Computed values

At the r2SCAN meta-GGA level, Hf2GaN (P63/mmc) shows a volume of 15 A^3/atom. At the r2SCANh level, CdZn4Te5 (I-4) shows a volume of 30 A^3/atom. According to r2SCAN meta-GGA, Ti<sub>3</sub>Cu<sub>4</sub>Ga<sub>4</sub> (Immm) has a volume of 14 A^3/atom. At the r2SCANh level, perovskite calcium titanate (Pnma) shows a volume of 11 A^3/atom. In the lab, it shows a volume of 11.18 Å³/atom (diffraction). According to r2SCAN meta-GGA, Sr7Au5 (C2/m) has a volume of 34 A^3/atom. At the r2SCAN+rVV10 level, Sr<sub>3</sub>PtBi<sub>2</sub> (Pnma) shows a volume of 33 A^3/atom. According to r2SCAN meta-GGA, Ti<sub>3</sub>NbSi<sub>3</sub> (Pm-3m) has a volume of 18 A^3/atom. At the r2SCAN meta-GGA level, Hf<sub>5</sub>Tl<sub>2</sub>C<sub>3</sub> (R-3m) shows a volume of 17 A^3/atom. According to r2SCAN meta-GGA, V<sub>2</sub>SiC (P6<sub>3</sub>/mmc) has a volume of 11 A^3/atom. According to DFT (PBEsol), FeAlSi2 (Cmcm) has a volume of 13 A^3/atom. According to DFT-LDA, Nd4Mg3Co2 (P2/m) has a volume of 23 A^3/atom. At the r2SCAN+rVV10 level, NaBeAs (P63/mmc) shows a volume of 18 A^3/atom. In the lab, it shows a volume of 18.85 Å³/atom (diffraction). At the r2SCAN+rVV10 level, Cu16Cd8HfSn7Te32 (I-42m) shows a volume of 30 A^3/atom. At the r2SCAN+rVV10 level, BaLa<sub>2</sub>ZnS<sub>5</sub> (I4/mcm) shows a volume of 24 A^3/atom. When it is measured, the volume is 24.20 Å³/atom (diffraction). At the r2SCAN meta-GGA level, ordered Hf<sub>0.5</sub>Ti<sub>1.5</sub>C (R-3m) shows a volume of 14 A^3/atom. At the r2SCAN+rVV10 level, AgSb15Si16Te48 (R3) shows a volume of 32 A^3/atom.